[mBEEF] GaAl2P2Sb in Imm2, on the lattice of GaAl2P2As: computed band gap = 1.16 eV
[M05] WMo3S6Te2 in P3m1, No. 156, +2.4% biaxial strain in (0001), no Poisson relaxation: computed band gap = 1.24 eV
[DD-r²SCANH+SOC] YAl3N4 in I-42m, No. 121: computed band gap = 4.34 eV
[LDA] GaAl5P5As in Cm, No. 8, +1% biaxial strain parallel to (001): computed band gap = 1.36 eV
[r2SCAN] Ni3In in Pm-3m, +2.4% uniaxial strain along [001]: computed band gap = 0.00 eV; vs experiment: unstrained Ni3In (P63/mmc): band gap 0 eV (a metal, no gap)
[LDA] La3CuSnSe7 in P63, No. 173: computed band gap = 1.22 eV
[HSE06] HfZrZnIn in I4/mmm, No. 139, under 15 GPa: computed band gap = 0.00 eV
[HSE06] BeZnS2 in P-4m2, No. 115: computed band gap = 4.13 eV
[B3PW91] MgAg2SiS4 in I-42m, No. 121, in the MgAg2GeS4 lattice: computed band gap = 2.87 eV
[r²SCAN+D3(BJ)] NbW3O8 in R3m: computed band gap = 0.00 eV
[PBEsol+DMFT] VInO3 in R-3, No. 148: computed band gap = 1.27 eV
[DD-r²SCANH] GaBr2I in P-1, No. 2: computed band gap = 5.40 eV
[DD-RSH-CAM] GaAl2PAs2 in I-4m2, No. 119, +2.4% biaxial strain parallel to (001): computed band gap = 1.87 eV
[LDA] Sn3SSeTe in Cm, No. 8, in the Ge3SSeTe lattice: computed band gap = 0.00 eV
[evGW0@r²SCAN] Cs2POF5 in I4mm, No. 107: computed band gap = 8.28 eV
[DD-r²SCANH] CuPbAsO4 in P-1, -0.75% biaxial strain in the (001) plane: computed band gap = 4.11 eV
[PBEsol+SOC] NbCoSi2 in P4/nmm: computed band gap = 0.00 eV
[HSE06] PdAu2In in Fm-3m, No. 225: computed band gap = 0.00 eV
[GW (G0W0@PBE)] GaTaO4 in Cmmm, No. 65: computed band gap = 3.46 eV; vs experiment: GaTaO4 (P2/c): band gap 4.61 eV (powder, diffuse reflectance)
[HSE06+D3(BJ)] NbOI3 in C2/m, No. 12: computed band gap = 1.36 eV
[PBEsol+DMFT] Z-phase TaCrN: computed band gap = 0.00 eV
[LDA] Pb5ZnSe6 in C2/m, No. 12, in the Pb5CdSe6 lattice: computed band gap = 0.67 eV
[r2SCAN] MgNi2P2 in I4/mmm, No. 139: computed band gap = 0.00 eV
[ωB97X] BaSe3 in P-421m, No. 113, under 1.5 GPa: computed band gap = 6.68 eV; vs experiment: BaSe3 (P-421m) at ambient pressure: band gap 1.6 eV (powder, optical absorption edge)